Calculated properties

[DFT-PBE] Mn2Ta2O7 (space group Fd-3m), -0.8% biaxial strain in the (001) plane (remark: not the ground state): density = 7.084 g/cm³, mean distance to the nearest neighbour = 2.041 Å, shortest distance from Mn to its first shell of neighbours = 2.231 Å, longest distance from Mn to its first shell of neighbours = 2.231 Å, strain normal to the (001) plane = 0.543 %
[DFT-PBE] tetragonal Ca₂O₆RuTi (space group No. 87): density = 4.670 g/cm³, mean distance to the nearest neighbour = 2.056 Å, lattice constant a = 5.425 Å, lattice constant c = 7.853 Å, mean distance from the Ca site to its 12 nearest neighbours = 2.748 Å
[PBE+D3(BJ)] trigonal BrCu₂Sb (space group No. 156): density = 5.849 g/cm³, mean distance to the nearest neighbour = 2.457 Å, lattice constant a = 4.008 Å, lattice constant c = 20.13 Å, mean distance from the Sb site to its first shell of neighbours = 2.569 Å
[DFT-PBEsol] orthorhombic CuNi (space group No. 65): density = 9.353 g/cm³, mean distance to the nearest neighbour = 2.420 Å, lattice constant a = 2.582 Å, lattice constant b = 4.093 Å, lattice constant c = 4.106 Å, mean distance from the Ni site to its 14 nearest neighbours = 2.582 Å
[DFT-r2SCAN] C15 TaV₂, +1% uniaxial strain along [001]: density = 10.47 g/cm³, mean distance to the nearest neighbour = 2.646 Å, shortest distance from Ta to its first shell of neighbours = 2.936 Å, longest distance from Ta to its first shell of neighbours = 3.077 Å, mean transverse strain = -0.393 %
[DFT-PBEsol] cubic Al₃GaN₄ (space group No. 215), -2% biaxial strain in the (001) plane: density = 4.090 g/cm³, mean distance to the nearest neighbour = 1.890 Å, shortest distance from Al to its first shell of neighbours = 1.883 Å, longest distance from Al to its first shell of neighbours = 1.884 Å, strain normal to the (001) plane = 2.104 %
[DFT-r2SCAN] tetragonal H₂Mg: density = 1.450 g/cm³, mean distance to the nearest neighbour = 1.932 Å, lattice constant a = 4.485 Å, lattice constant c = 2.997 Å, shortest distance from Mg to another atom = 1.932 Å [observed: density 1.42 g/cm³ (TiO2 type), a = 4.517, c = 3.021 Å (diffraction)]
[DFT-PBE] cubic GeMo (space group No. 198): density = 8.955 g/cm³, mean distance to the nearest neighbour = 2.507 Å, lattice constant a = 5.000 Å, mean distance from the Mo site to its 13 nearest neighbours = 2.861 Å
[DFT-r2SCAN] hexagonal Ba₂CNa₂S (space group No. 187): density = 4.000 g/cm³, mean distance to the nearest neighbour = 2.814 Å, lattice constant a = 4.553 Å, lattice constant c = 8.434 Å, mean distance from the Na site to its 3 nearest neighbours = 2.629 Å
[DFT-PBEsol] rock-salt SnSe (space group Fm-3m), +0.75% uniaxial strain along [001]: density = 6.232 g/cm³, mean distance to the nearest neighbour = 2.967 Å, shortest distance from Sn to its first shell of neighbours = 2.967 Å, longest distance from Sn to its first shell of neighbours = 2.991 Å, mean transverse strain = -0.052 % [observed: unstrained SnSe (orthorhombic distorted rock salt, Pnma): density 6.18 g/cm³ (300 K)]
[DFT-PBE] alpha-CrO₄Sr₂: density = 5.236 g/cm³, mean distance to the nearest neighbour = 2.105 Å, lattice constant a = 3.809 Å, lattice constant c = 12.73 Å, mean distance from the Cr site to its 6 nearest neighbours = 1.935 Å [observed: a = 3.819, c = 12.505 Å (powder XRD)]
[DFT-PBE] monoclinic O₇Si₂SnZn (space group No. 5): density = 4.547 g/cm³, mean distance to the nearest neighbour = 1.712 Å, lattice constant a = 6.636 Å, lattice constant b = 8.434 Å, lattice constant c = 4.749 Å, β of the conventional cell = 104.5 °
[DFT-PBE] trigonal Cd₂MgS₃ (space group No. 156): density = 3.808 g/cm³, mean distance to the nearest neighbour = 2.516 Å, lattice constant a = 4.143 Å, lattice constant c = 10.13 Å, mean distance from the S site to its 4 nearest neighbours = 2.536 Å
[DFT-PBEsol] rhombohedral C₆SiSn₃ (space group No. 160): density = 5.728 g/cm³, mean distance to the nearest neighbour = 1.871 Å, lattice constant a = 3.063 Å, lattice constant c = 48.83 Å, mean distance from the C site to its 4 nearest neighbours = 1.912 Å
[DFT-r2SCAN] rhombohedral C₂NbTi (space group No. 166): density = 6.373 g/cm³, mean distance to the nearest neighbour = 2.200 Å, lattice constant a = 3.122 Å, lattice constant c = 30.51 Å, mean distance from the Ti site to its 6 nearest neighbours = 2.190 Å
[DFT-PBEsol] cubic GeMn₃ (space group No. 223), -2% uniaxial strain along [001]: density = 8.889 g/cm³, mean distance to the nearest neighbour = 2.282 Å, shortest distance from Mn to its first shell of neighbours = 2.190 Å, longest distance from Mn to its first shell of neighbours = 2.747 Å, mean transverse strain = 0.663 %
[DFT-PBE] rhombohedral Au₃Ba₂O₈Sb₃ (space group No. 155): density = 8.467 g/cm³, mean distance to the nearest neighbour = 2.268 Å, lattice constant a = 9.068 Å, lattice constant c = 11.23 Å, mean distance from the Sb site to its 4 nearest neighbours = 2.243 Å
[DFT-PBE] orthorhombic Al₉Ta₂W (space group No. 69): density = 6.943 g/cm³, mean distance to the nearest neighbour = 2.712 Å, lattice constant a = 5.445 Å, lattice constant b = 8.484 Å, lattice constant c = 16.33 Å, mean distance from the W site to its 12 nearest neighbours = 2.812 Å
[DFT-PBEsol] tetragonal HfNbO₆Sr₂ (space group No. 123): density = 6.746 g/cm³, mean distance to the nearest neighbour = 2.185 Å, lattice constant a = 5.738 Å, lattice constant c = 4.057 Å, mean distance from the Nb site to its 6 nearest neighbours = 2.013 Å
[DFT-r2SCAN] tetragonal O₅TiW (space group No. 107): density = 4.244 g/cm³, mean distance to the nearest neighbour = 1.849 Å, lattice constant a = 5.144 Å, lattice constant c = 9.217 Å, mean distance from the Ti site to its 5 nearest neighbours = 1.887 Å
[DFT-PBE] Rh5Ni3 (space group Cmm2): density = 11.03 g/cm³, mean distance to the nearest neighbour = 2.586 Å, lattice constant a = 5.316 Å, lattice constant b = 7.439 Å, lattice constant c = 5.258 Å, mean distance from the Rh site to its 12 nearest neighbours = 2.644 Å
[rev-vdW-DF2] trigonal BGaInN₃ (space group No. 156): density = 5.391 g/cm³, mean distance to the nearest neighbour = 1.930 Å, lattice constant a = 2.907 Å, lattice constant c = 19.98 Å, mean distance from the In site to its 3 nearest neighbours = 2.300 Å
[DFT-PBEsol] tetragonal MoPb₂ (space group No. 139): density = 13.13 g/cm³, mean distance to the nearest neighbour = 2.980 Å, lattice constant a = 3.639 Å, lattice constant c = 9.750 Å, mean distance from the Pb site to its 10 nearest neighbours = 3.102 Å
[DFT-PBEsol] Zr2N2O (space group I4/mmm): density = 4.322 g/cm³, mean distance to the nearest neighbour = 2.027 Å, lattice constant a = 3.983 Å, lattice constant c = 10.97 Å, mean distance from the Zr site to its 4 nearest neighbours = 2.095 Å